Simulation summary

compound, space group, case, theory, result, measured
L10 CoPt, "P4/mmm, #123", -, DFT (PBEsol), lattice constant a 2.655 Å; lattice constant c 3.674 Å, "a = 2.691, c = 3.684 Å (diffraction)"
Ba₂MgS₂I₂, "I4/mmm, #139", -, HSE06 hybrid DFT, lattice constant a 5.001 Å; lattice constant c 17.88 Å; density 4.582 g/cm³; mean distance to the nearest neighbour 2.906 Å; mean distance from Ba to its 4 nearest neighbours 3.193 Å, -
Ga4As3Sb, I-42m, "Si substituting for Ga, 1 in 20", r2SCAN meta-GGA, lattice constant a 5.798 Å; lattice constant c 11.57 Å; mean distance from the doped site to its 4 nearest neighbours 2.460 Å; change in volume per atom 0.511 %, -
Al₈NP₇, "P4̄m2, #115", -, r2SCAN meta-GGA, lattice constant a 7.558 Å; lattice constant c 5.300 Å, -
Ge₄Si₃, "Imm2, #44", -, r2SCAN meta-GGA, lattice constant a 3.939 Å; lattice constant b 3.939 Å; lattice constant c 38.88 Å, -
LiScTe₂, "Pnnm, #58", -, HSE06 hybrid DFT, lattice constant a 6.811 Å; lattice constant b 7.196 Å; lattice constant c 4.140 Å; density 5.026 g/cm³; mean distance to the nearest neighbour 2.907 Å; mean distance from Sc to its 6 nearest neighbours 2.928 Å, -
Ti₂GaN, "P6₃/mmc, #194", "Ti-site Nb, substituted fraction x = 1/16", r2SCAN meta-GGA, lattice constant a 3.001 Å; lattice constant c 13.30 Å; mean distance from the doped site to its 3 nearest neighbours 2.160 Å; change in volume per atom 0.563 %, -
Hg₂SiS₄, "I4̄2m, #121", -, HSE06 hybrid DFT, lattice constant a 5.933 Å; lattice constant c 9.955 Å; density 5.284 g/cm³; mean distance to the nearest neighbour 2.251 Å; shortest distance between two atoms 2.127 Å, -
Pt₂AgSe₄, "P2/m, #10", -, r2SCAN meta-GGA, lattice constant a 6.568 Å; lattice constant b 7.501 Å; lattice constant c 7.138 Å, -
SnGe₅Si₂, "I4̄, #82", -, r2SCAN meta-GGA, lattice constant a 5.721 Å; lattice constant c 11.41 Å, -
Sn₃Ge₅Se₂Te₆, "Cm, #8", "Te-site I (site 1 of 6), substituted fraction x = 1/18", r2SCAN meta-GGA, lattice constant a 7.865 Å; lattice constant b 4.269 Å; lattice constant c 27.74 Å; mean distance from the doped site to its 6 nearest neighbours 3.359 Å; change in volume per atom 0.654 %, -
Y3RhSi3, P-1, "Ag substituting for Rh, 1 in 4", r2SCAN meta-GGA, lattice constant a 4.242 Å; lattice constant b 5.696 Å; lattice constant c 12.93 Å; mean distance from the doped site to its 4 nearest neighbours 2.615 Å; change in volume per atom 0.862 %, -
Ru7Rh2Pt5, P3m1, "Fe substituting for Rh (next to 3 Pt, 6 Rh and 3 Ru), 25% Fe", r2SCAN meta-GGA, lattice constant a 2.723 Å; lattice constant c 30.91 Å; mean distance from the doped site to its 12 nearest neighbours 2.668 Å; change in volume per atom -0.332 %, -
Cs3TeO3F3, R3, "Cl substituting for F, 1 in 9", HSE06 hybrid DFT, lattice constant a 6.757 Å; lattice constant c 17.62 Å; mean distance from the doped site to its nearest neighbour 2.690 Å; change in volume per atom 4.635 %, -
AgBGeO₄, "I4̄, #82", -, r2SCAN meta-GGA, lattice constant a 4.878 Å; lattice constant c 7.042 Å; density 5.060 g/cm³; mean distance to the nearest neighbour 1.643 Å; shortest distance between two atoms 1.480 Å, -
TaW₂Mo₂Si₁₀, "I4/mmm, #139", "Si-site Sn (next to 5 Si, 1 Ta and 4 W), with 2.5% tin", r2SCAN meta-GGA, lattice constant a 3.228 Å; lattice constant c 39.59 Å; mean distance from the doped site to its 10 nearest neighbours 2.719 Å; change in volume per atom 1.158 %, -
Sc5Hf3N8, R-3m, -, r2SCAN meta-GGA, lattice constant a 6.370 Å; lattice constant c 15.61 Å, -
Y₂TeS, "R3m, #160", -, r2SCAN meta-GGA, lattice constant a 4.029 Å; lattice constant c 21.34 Å; density 5.603 g/cm³; mean distance to the nearest neighbour 2.835 Å; shortest distance between two atoms 2.721 Å, -
CoCuAl₄, "P3m1, #156", "Al-site Ga (next to 9 Al and 3 Cu), substituted fraction x = 1/16", r2SCAN meta-GGA, lattice constant a 2.758 Å; lattice constant c 12.56 Å; mean distance from the doped site to its 12 nearest neighbours 2.738 Å; change in volume per atom 0.044 %, -
Al₅B₂₀C₂N₂₃, "P1, #1", near configuration, r2SCAN meta-GGA, lattice constant a 6.574 Å; lattice constant b 8.126 Å; lattice constant c 7.954 Å; shortest distance between the two C atoms 1.750 Å, -
MoN (molybdenum mononitride), "P31c, #159", "Mo-site Zn (site 1 of 2), substituted fraction x = 1/24", r2SCAN meta-GGA, lattice constant a 5.748 Å; lattice constant c 5.617 Å; mean distance from the doped site to its 6 nearest neighbours 2.171 Å; change in volume per atom 0.019 %, -
CaPtSi, P213, -, r2SCAN meta-GGA, lattice constant a 6.344 Å, a = 6.32 Å (LaIrSi type)
cubic boron monoarsenide, -, "B-site Au, substituted fraction x = 1/27", r2SCAN meta-GGA, lattice constant a 4.826 Å; mean distance from the doped site to its 4 nearest neighbours 2.359 Å; change in volume per atom 2.649 %, -
Nb₂FeZn, "Cmmm, #65", -, r2SCAN meta-GGA, lattice constant a 4.061 Å; lattice constant b 4.067 Å; lattice constant c 7.245 Å; density 8.522 g/cm³; mean distance to the nearest neighbour 2.668 Å; mean distance from Nb to its 12 nearest neighbours 2.774 Å, -
RbAuTe, "P6₃/mmc, #194", -, r2SCAN meta-GGA, lattice constant a 4.734 Å; lattice constant c 10.47 Å; density 6.699 g/cm³; mean distance to the nearest neighbour 3.084 Å; shortest distance between two atoms 2.733 Å, "a = 4.681, c = 10.375 Å (diffraction)"
c-Zr3N4, I-43d, "Cu substituting for Zr, 4.17% Cu", r2SCAN meta-GGA, lattice constant a 6.777 Å; mean distance from the doped site to its 8 nearest neighbours 2.354 Å; change in volume per atom 0.051 %, -
Cu₃AsS₄, "I4̄2m, #121", -, r2SCAN meta-GGA, lattice constant a 5.260 Å; lattice constant c 10.48 Å, "a = 5.289, c = 10.44 Å (luzonite)"
Ba2TaRuO6, P4/mmm, -, r2SCAN meta-GGA, lattice constant a 5.755 Å; lattice constant c 4.046 Å, -
Ta2IrAl3, P63/mmc, -, r2SCAN meta-GGA, lattice constant a 5.130 Å; lattice constant c 8.029 Å; density 11.53 g/cm³; mean distance to the nearest neighbour 2.630 Å; shortest distance between two atoms 2.510 Å, -
wurtzite-stannite Cu₂HgSiSe₄, -, "Cu-site Pd, substituted fraction x = 1/8", r2SCAN meta-GGA, lattice constant a 7.990 Å; lattice constant b 6.852 Å; lattice constant c 6.634 Å; mean distance from the doped site to its 4 nearest neighbours 2.500 Å; change in volume per atom 0.759 %, -
HfZr2SnSe8, P-3m1, "Pb substituting for Sn, 1 in 4", r2SCAN+D3(BJ), lattice constant a 3.799 Å; lattice constant c 24.75 Å; mean distance from the doped site to its 6 nearest neighbours 2.776 Å; change in volume per atom 0.435 %, -
TaMoS₃Se, "R3m, #160", -, r2SCAN+D3(BJ), lattice constant a 3.282 Å; lattice constant c 36.85 Å, -